Simulation summary

| crystal | space group | case | method | remark | result | experimental value |
|---|---|---|---|---|---|---|
| AcCsO₂ | P6₃/mmc | - | MVS | - | effective mass of electrons 0.56 m₀ | - |
| Zn₅STe₄ | R3m | - | rev-vdW-DF2 | doubtful: it includes the strain energy of another functional's geometry | heat of formation -0.5 eV/atom | - |
| Ga₂Zn | Fm3̄m | - | DFT (r2SCAN) | - | volume per atom 18 Å³ per atom | - |
| Mo₁₀NbTa | C2/m | - | r2SCAN+SOC | doubtful: it includes the strain energy of another functional's geometry | heat of formation -0.1 eV/atom | - |
| Ti4GaPb | P-6m2 | - | DFT (PBEsol) | - | B_0 123 GPa | - |
| VMgO₃ | Cmcm | [001] axis strained uniaxially by -2% | hybrid DFT (HSE06) | - | d_max from V to its first coordination shell 1.636 Å; average transverse strain 0.441 % | - |
| NbScP₂ | R3m | - | MACE-MPA-0 (machine-learned potential) | - | C44 92.84 GPa; Poisson's ratio (Voigt–Reuss–Hill average) 0.208; longitudinal wave speed c_L in a polycrystal 6.493 km/s; transverse elastic wave velocity in the polycrystal 3.942 km/s; Debye temperature derived from elastic moduli 503.8 K | - |
| Bi₂Ba₃ | P3̄m1 | - | DFT (r2SCAN) | - | lowest ω_opt(Γ) (< 0 if imaginary) 49.31 cm^-1; average κ_L at room temperature 0.775 W/m·K; 300 K lattice thermal conductivity (LTC) transverse to the c axis 0.763 W/m·K; phonon thermal conductivity along the c-axis at room temperature 0.800 W/m·K; mean κ_lat of the monoisotopic crystal at room temperature 0.776 W/m·K | - |
| Fr₆Se₂IBr | P6̄m2 | - | DFT (PBEsol) | without LO-TO splitting | maximum zone-center phonon frequency (no LO-TO splitting) 141 cm^-1 | - |
| PdBaH₆ | R3̄m | - | PET-MAD-S 1.6 (machine-learned potential) | - | lowest ω_opt(Γ) (< 0 if imaginary) 105.2 cm^-1 | - |
| Sn₄SSeTe₂ | R3̄m | under an applied pressure of 3 GPa | DFT (r2SCAN) | - | lowest ω_opt(Γ) (< 0 if imaginary) -27.88 cm^-1 | - |
| rock-salt TaC | Fm3̄m | - | DFT (PBEsol) | - | volume per atom 11 Å³ per atom | volume 11.04 Å³/atom (diffraction) |
| BiRb₂SbO₄ | C2 | [100] axis strained uniaxially by -1.5% | hybrid DFT (HSE06) | - | computed direct band gap 3.029 eV | - |
| SOF₂ | P1 | - | DFT-LDA | - | lowest ω_opt(Γ) (< 0 if imaginary) 112.2 cm^-1 | - |
| ScLiTe₂ | P3̄m1 | - | r2SCAN0 | - | computed VBM–CBM gap 2.1 eV | - |
| HgZnSeTe | P3m1 | - | DFT (r2SCAN) | - | a-axis lattice constant 4.322 Å; c 14.31 Å; crystallographic density D_x 6.777 g cm⁻³; average nearest-neighbor distance ⟨d_NN⟩ 2.592 Å; shortest Se–X distance (X in the first shell) 2.451 Å; d_max from Se to its first coordination shell 2.681 Å | - |
| MgBeSi₂As₄ | I4̄2m | - | BEEF-vdW | - | lowest ω_opt(Γ) (< 0 if imaginary) 91.96 cm^-1 | - |
| ZrO₂ | P4₂/nmc | - | MACE-MPA-0+D3(BJ) (machine-learned potential) | - | volume per atom 12 Å³ per atom | volume 11.13 Å³/atom (diffraction) |
| Al5PSb4 | I-4 | - | DFT (PBEsol) | - | heat of formation -0.2 eV/atom | - |
| Au₂BrI | P4̄2₁m | under an applied pressure of 1 GPa | SCAN | - | computed direct band gap 1.668 eV | - |
| Ra3Sr3Te2O4 | P-1 | - | PET-MAD-S 1.6 (machine-learned potential) | - | G_VRH 11.97 GPa; Young's modulus (Voigt–Reuss–Hill average) 31.59 GPa; Poisson's ratio (Voigt–Reuss–Hill average) 0.319; longitudinal wave speed c_L in a polycrystal 2.833 km/s; transverse elastic wave velocity in the polycrystal 1.460 km/s; Debye temperature derived from elastic moduli 154.9 K | - |
| ZnLaPtAu | R3m | - | PET-MAD-S 1.6 (machine-learned potential) | - | heat of formation -0.9 eV/atom | - |
| SnPb₃MgSe₅ | R3m | - | DFT (PBEsol) | - | heat of formation -0.6 eV/atom | - |
| Cu2SiO4 | I-42d | - | DFT (r2SCAN) | without LO-TO splitting | maximum zone-center phonon frequency (no LO-TO splitting) 896 cm^-1 | - |